Simulation summary

r2SCAN run on sodium strontium iron nitride (NaSr2Fe2N3) (Cc, no. 9), cell parameters taken from NaBa2Fe2N3 finished: ⟨d_NN⟩ = 2.149 Å, Sr-site bond length averaged over the 5 nearest neighbours = 2.837 Å
PET-OMat-S (machine-learned potential) run on SiGe3 (I-42d) finished: formation energy from the elements = 0.01 eV/atom
r2SCAN run on intermetallic Ag5Cu3 (Amm2, no. 38), uniaxial [010] strain of +1.6% finished: DOS near E_F (about ±0.2 eV) = 0.256 states/eV per atom, σ (uniaxial, tension positive) = 1.063 GPa
LDA run on hcp Fe (P63/mmc), +3.6% shear strain between [11-20] and [1-100] finished: DOS near E_F (about ±0.2 eV) = 1.125 states/eV per atom, ⟨v_F⟩ = 3.833 10⁵ m/s, E(ε) − E(0) = 8.623 meV per atom, σ_shear = 8.105 GPa
PBEsol run on C3H9Br2ISe (C2/c, no. 15) finished: formation energy from the elements = -0.24 eV/atom
HSE06 run on Pb3S2Te (C2/m), Immm order finished: mean atomic volume = 29.3 Å^3/atom
r2SCAN run on TaTi3 (I4/mmm) finished: DOS near E_F (about ±0.2 eV) = 1.429 states/eV per atom, ⟨v_F⟩ = 3.236 10⁵ m/s
TASK run on lead telluride (PbTe) (P63/mmc, no. 194) finished: absorption edge at α = 10 μm⁻¹ = 2.313 eV, R(589 nm) = 42.57 %, refractive index at 589 nm = 4.753, extinction coefficient at 589 nm = 0.096, refractive index at 193 nm = 0.694, extinction coefficient at 193 nm = 2.182 [experimental value: PbTe (Fm-3m): refractive index = 5.5 (infrared, over 3.5-40 um)]
r2SCAN run on Pt4GeS4Se (R3m, no. 160) finished: formation energy from the elements = -0.04 eV/atom
PBEsol run on Hf2ZrSiS8 (P-42m, no. 111) finished: incompressibility = 113 GPa
r2SCAN run on Co3Ir2Si5 (C2/m), +1.6% uniaxial strain along [100] finished: unit-cell parameter a = 13.27 Å, b-axis lattice constant = 3.584 Å, lattice constant c = 5.319 Å, D_calc = 9.742 g cm⁻³, ⟨d_NN⟩ = 2.315 Å, distance from iridium to the closest atom in its first coordination shell = 2.388 Å
CHGNet 0.3.0 (machine-learned potential) run on CdGeP2 chalcopyrite, (001) in-plane biaxial strain of +3% finished: mean atomic volume = 23.3 Å^3/atom [experimental value: unstrained CdGeP2 (I-42d): volume = 22.15 Å³/atom (diffraction)]
LDA run on Sn2TiSSe5 (P3m1, no. 156) finished: calculated energy gap = 0.00 eV
HSE06 run on Cs4RbAuO2Se (P4/mmm, no. 123) finished: formation energy from the elements = -1.04 eV/atom
SCAN run on Al5B2P2As5 (R3m) finished: electron band mass = 0.27 m_0
r2SCAN+rVV10 run on graphite (C) (P63/mmc), +3% shear strain between [11-20] and [0001] finished: E(ε) − E(0) = 0.127 meV per atom, σ_shear = 0.156 GPa